PBE run on beryllium diphosphide (#141) finished: formation energy per atom = -0.30 eV atom⁻¹
r²SCANh run on K3 Lu7 Na2 O13 (#31) finished: calculated energy band gap = 5.18 eV
r²SCAN run on F8 Mg1 Na6 (#225) finished: formation energy per atom = -3.13 eV atom⁻¹
r²SCAN+rVV10 run on boron trihydride (#176) finished: mass per unit volume = 0.62 g/cc, decomposition energy ΔEd (compound minus competing phases) = 260 meV atom⁻¹, cohesive energy = 3.12 eV atom⁻¹ [measured: BH3 (phase not stated): density = 0.577 g/cm³ (90 K, solid diborane)]
PBE run on Au6 K7 (#139) finished: net magnetization = 0.00 μ_B/atom
r²SCAN+rVV10 run on C4 K3 Pd2 Rb1 (#156) finished: shear elastic modulus = 16 GPa, Young's modulus of elasticity = 42 GPa
r²SCAN run on B2 Co3 Nb1 (#191) finished: shear elastic modulus = 176 GPa, Young's modulus of elasticity = 439 GPa
HSE06 run on Cu1 O8 W2 Y1 (#2) finished: mean atomic volume = 13.0 Å^3/atom [measured: Cu1 O8 W2 Y1 (P1): volume = 12.59 Å³/atom (diffraction)]
PBE run on AgO (Pm-3n) finished: mass per unit volume = 7.62 g/cc, decomposition energy ΔEd (compound minus competing phases) = 76 meV atom⁻¹, cohesive energy = 2.85 eV atom⁻¹, DOS(EF) = 0.80 per eV per atom [measured: AgO (P21/c): density = 7.4 g/cm³ (pycnometer)]
r²SCAN+U run on Cl5 Mn1 Tl3 (#193) finished: mean atomic volume = 27.4 Å^3/atom
r²SCAN run on BaTaWO6 (F-43m) finished: mean atomic volume = 13.7 Å^3/atom
r²SCAN run on RbOH·H₂O (#36) finished: calculated min. direct gap = 5.10 eV